First-principles data

crystal & space group & case & method & remark & calculated energy gap [eV] & experiment \\
\hline
tetragonal intermetallic VAu$_3$ & P4/nmm, no. 129 & - & DFT-HSE06 & - & 0.0 & - \\
tungsten rhenium sulfide WReS$_4$ & - & isolated sheet & TASK & - & 0.0 & - \\
palladium telluride Pd$_2$Te & - & (001)-oriented film, ca. 12 Å thick & DFT-HSE06 & - & 0.0 & - \\
(10-10) Na₂ThF₆ surface & P321, #150 & 20.7 Å thick film & OFR2 & - & 6.6 & - \\
PtCd2Ag2 & Cm & - & AM05 & - & 0.0 & - \\
hexagonal C$_2$SbSc$_4$Te (11$\bar{2}$0) & P$\bar{6}$m2, no. 187 & 5.2 Å slab & r²SCAN+SOC & - & 0.0 & - \\
SrGe2P2 & R-3m & sheet, 2 layers & rVV10 & - & 0.3 & - \\
Sr2Ti2Bi2OF2 & I4/mmm & (100) surface, 6.1 Å film & DFT-r2SCAN & - & 0.0 & - \\
orthorhombic intermetallic FeNi$_2$ (001) & Cmcm, no. 63 & 5.2 Å slab & HISS & - & 0.0 & - \\
tetragonal hafnium cobalt nitride Hf$_2$CoN$_2$ & I4/mmm, no. 139 & - & DFT-HSE06 & - & 0.0 & - \\
orthorhombic CdCl$_3$FRb$_2$ (010) & Immm, no. 71 & 12.9 Å slab & DFT-r2SCAN & - & 4.0 & - \\
SrNi2Si2 & I4/mmm & (101) surface, 11.2 Å film & HISS & - & 0.0 & - \\
monoclinic cadmium magnesium zinc sulfide Cd$_2$MgZn$_3$S$_6$ & Pm, no. 6 & - & B3PW91 & - & 3.2 & - \\
Nb3Pd2 & I4/mmm & - & DFT-r2SCAN & - & 0.0 & - \\
hexagonal intermetallic CaYRh$_4$Sn$_2$ (11$\bar{2}$0) & P$\bar{6}$m2, no. 187 & 11.1 Å slab & DFT-HSE06 & - & 0.0 & - \\
monoclinic rubidium gold copper telluride Rb$_2$AuCuTe$_2$ (100) & C2/m, no. 12 & 8.0 Å slab & DFT-PBEsol & - & 1.3 & - \\
Nb2Co2SiGe & P-4m2 & - & OFR2 & - & 1.0 & - \\
tetragonal intermetallic HfZn$_8$ (100) & I4/mmm, no. 139 & 8.3 Å slab & SCAN+rVV10 & - & 0.0 & - \\
alpha-PbO2-type GeO$_2$ & Pbcn, no. 60 & - & DFT-HSE06 & - & 3.9 & GeO2 (rutile, P42/mnm): band gap = 4.68 eV (10 K, optical absorption) \\
tetragonal Ag$_2$Br$_2$Cl$_3$Cs$_3$ & I4/mmm, no. 139 & - & HISS & - & 3.5 & - \\
GeGaBiS & P3m1 & - & r²SCAN+D3(BJ) & doubtful: the gap is so narrow that the bands may be crossed or inverted & 0.1 & - \\
orthorhombic magnesium cadmium zinc selenide Mg$_2$CdZn$_2$Se$_5$ (100) & Imm2, no. 44 & 8.2 Å slab & HISS & - & 3.4 & - \\
tetragonal Cd$_2$S$_4$SeZn$_3$ (100) & I$\bar{4}$m2, no. 119 & 3.9 Å slab & DFT-HSE06 & - & 3.3 & - \\
orthorhombic gallium germanide Ga$_5$Ge & Cmmm, no. 65 & - & DFT-HSE06 & - & 0.0 & - \\
hexagonal silver telluride Ag$_3$Te (0001) & P6$_3$/mmc, no. 194 & 4.7 Å slab & DFT-HSE06 & - & 0.4 & - \\
WCr & Imma & (001) surface, 17.0 Å film & DFT-HSE06 & - & 0.0 & - \\
orthorhombic lanthanum platinum germanide LaPtGe$_2$ & Cmcm, no. 63 & - & BEEF-vdW & - & 0.0 & - \\
Nb2IrAl3 & - & (10-10) film, about 9 Å thick (on the ordered crystal's own axes) & DFT-HSE06 & - & 0.0 & - \\
tetragonal intermetallic Ag$_2$Al (101) & P4/nmm, no. 129 & 11.1 Å slab & AM05 & - & 0.0 & - \\
orthorhombic holmium cobalt germanide HoCoGe$_2$ & Cmcm, no. 63 & - & DFT-r2SCAN & - & 0.0 & - \\
monoclinic Hf$_2$S$_4$Se$_2$V & C2/m, no. 12 & isolated sheet, 2-layer slab & HSEsol & doubtful & 0.5 & - \\
monoclinic scandium indium sulfide ScInS$_3$ & P2$_1$/m, no. 11 & isolated sheet, 1L nanosheet & DFT (LDA) & - & 1.7 & - \\